First-principles data

- PrAgSn intermetallic [P63mc]: r2SCAN, quasi-harmonic to first order r²SCAN orientation-averaged coefficient of linear thermal expansion at 300 K 14.5 ×10⁻⁶ K⁻¹, r2SCAN average linear TEC in the range 300–1000 K 14.8 ×10⁻⁶ K⁻¹, r2SCAN-calculated mean Grüneisen constant at 300 K 1.90, thermal pressure coefficient αK_T at 300 K calculated with r²SCAN 2.98 MPa/K
- CaS2C2N2 [Immm]: HSE06 hybrid DFT theoretical bandgap 3.44 eV
- RhPdPb4 intermetallic [I422]: r2SCAN meta-GGA bulk resistivity at room temperature 45.5 uOhm cm
- Ta2ScNSe5 [P-1]: HSE06 hybrid DFT theoretical bandgap 0.00 eV
- Ca3GeN [Pm-3m]: r2SCAN, from the Fermi surface directionally averaged Drude plasma energy 2.92 eV
- scandium oxide (Sc2O) [I41/amd]: r2SCAN meta-GGA formation enthalpy -2.13 eV atom⁻¹
- CdSrAsF [P4/nmm]: r2SCAN+rVV10 net spin moment 0.00 μB per atom
- Zr2NbGa2 intermetallic [P4/mbm]: r2SCAN meta-GGA cell volume per atom 18.9 Å³ per atom
- rock-salt BaS: DD-r2SCANH with spin-orbit coupling DD-r2SCANH minimum direct gap minus fundamental gap 0.10 eV
- Cd2BiAs3Cl4 [Pm]: r2SCAN+D4 volumetric mass density 4.88 g cm⁻³, energy above the convex hull of competing phases 40 meV/atom
- LaNbO4 [I41/a]: r2SCAN meta-GGA highest Γ-point phonon frequency without LO–TO splitting 807 cm⁻¹, phonon frequency ω of the strongest Raman-active mode with 120 < ω < 400 cm⁻¹ 305 cm⁻¹, scattering efficiency S of the strongest band at Raman shifts from 120 to 400 cm⁻¹ 257.6 10⁻⁹ per cm and steradian, differential Raman cross-section per unit volume summed over all non-LO lines between 120 and 400 cm⁻¹ 739.0 10⁻⁹ per cm and steradian, peak area of the strongest Raman mode in the 120–400 cm⁻¹ region normalized to the area of the entire spectrum 21 % [lab value: LaNbO4 (monoclinic fergusonite, C2/c): highest zone-centre phonon = 803.4 cm⁻¹ (powder, 300 K, Raman spectroscopy)]
- zincblende MgS: r2SCAN+rVV10, averaged at 300 K ⟨mh*⟩ 1.56 m0
- Ba4RbB3N6 [Im-3m]: r2SCAN meta-GGA formation enthalpy -1.10 eV atom⁻¹
- NaBaSb6 [Fm-3m]: DFT (PBEsol) theoretical bandgap 0.00 eV
- Sr2HgMoO6 [C2/m]: r2SCAN meta-GGA theoretical bandgap 1.55 eV
- strontium aluminum silicide (SrAl6Si4) [R-3c]: DFT (PBEsol) net spin moment 0.00 μB per atom
- Cd5Se4I2 [P-4m2], start: r²SCAN: GW (G₀W₀@r2SCAN) theoretical bandgap 2.28 eV
- KGeI3 [Pnma]: r2SCAN+rVV10 volumetric mass density 4.46 g cm⁻³, energy above the convex hull of competing phases -4 meV/atom, crystal binding energy relative to isolated atoms 2.73 eV atom⁻¹
- Li6CaCu intermetallic [P4/mmm]: r2SCAN meta-GGA cell volume per atom 21.0 Å³ per atom
- Mn2ZnGa intermetallic [I4/mmm]: r2SCAN meta-GGA volumetric mass density 7.24 g cm⁻³
- HfSnO3 [R-3]: r2SCAN+rVV10 cell volume per atom 17.0 Å³ per atom
- LiSrN [P42/mmc]: r2SCAN meta-GGA clamped-ion dielectric permittivity ε(∞) 5.84
- Zn(NH3)CN2 [Pna21]: G0W0 with spin-orbit coupling theoretical bandgap 5.53 eV
- barium tin phosphide (BaSn2P2) [R-3m]: HSE06 hybrid DFT theoretical bandgap 0.17 eV